Computed values

| crystal | symmetry | system | functional | remark | ionization potential [eV] | measured |
|---|---|---|---|---|---|---|
| GaTe2Tl | I4/mcm | (100) facet, d_slab = 12.5 Å | HSE06@PBE | - | 5.69 | - |
| In2SeS | R3m | sheet, 4 layers | PBE+D3(BJ) | doubtful | 5.93 | - |
| rhombohedral BiAlO3 | R3c | (11-20) surface, 5.4 Å film | r2SCAN | - | 5.27 | - |
| ordered GaSe0.5S0.5 | P63mc | nanosheet, 4L | r²SCAN+D3(BJ) | doubtful | 5.27 | - |
| S8Sn3Zr | P2/m | nanosheet, 1L | HSE06@PBE | - | 7.25 | - |
| AlGaIn4N6 | Cm | (010) facet, d_slab = 15.3 Å | PBE0@PBE | - | 6.32 | - |
| Al2AsGaP2 | P3m1 | (11-20) facet, d_slab = 7.8 Å | SCAN | - | 5.73 | - |
| SSeSn | P63mc | nanosheet, 2L | PBEsol+D3(BJ) | doubtful | 6.27 | - |
| zinc-blende ZnSe | F-43m | (110) surface, 4.0 Å film | HSE06@PBE | - | 6.47 | ionisation energy = 6.82 eV ((110) face, photothreshold) |
| Mg2S3Se3SnZn3 | P31m | (10-10) facet, d_slab = 12.1 Å | LDA | - | 5.10 | - |
| 2H-GaP | - | (10-10) facet, d_slab = 10.1 Å | HSE06@PBE | - | 5.69 | GaP (F-43m): ionisation energy = 6.01 eV |
| SiGeO4 | P-421m | (100) surface, 4.4 Å film | PBE | - | 7.86 | - |
| InSb | - | (110) film, about 9 Å thick, with As for the outermost Sb | PBEsol+D3(BJ) | - | 4.71 | - |
| AlSSeTl | R3m | (11-20) facet, d_slab = 7.3 Å | LDA | - | 5.56 | - |
| InGaS3 | C2/m | (001) surface, 14.0 Å film | r2SCAN | - | 5.85 | - |
| anatase-type O2Zr | - | (110) facet, d_slab = 4.2 Å | PBE | - | 5.33 | - |
| CsPbBr3 | Pnma | (010) surface, 4.5 Å film | LDA | - | 6.11 | CsPbBr3 (Pnma): ionisation energy = 5.8 eV (film) |
| GaAl4As5 | I-4 | (100) surface, 18.0 Å film | PBE | - | 4.84 | - |
| BiSbSeTe2 | C2/m | sheet, 2 layers | PBE+D3 | - | 5.10 | - |
| rutile SnO2 | P42/mnm | (100) surface, 4.8 Å film | PBE+D3 | - | 8.18 | SnO2 (P42/mnm): ionisation energy = 7.9 eV (valence band maximum relative to vacuum) |
| rutile HfO2 | - | (100) facet, d_slab = 12.0 Å | TPSS | - | 7.67 | - |
| BiSb3O2S4 | - | sheet | PBEsol+D3(BJ) | doubtful | 5.48 | - |
| AgKS4Sb2 | C2 | (100) facet, d_slab = 10.2 Å | PBE+D4 | - | 4.96 | - |
| InN4Sc2Y | I-4m2 | (100) facet, d_slab = 9.2 Å | PBEsol | - | 3.77 | - |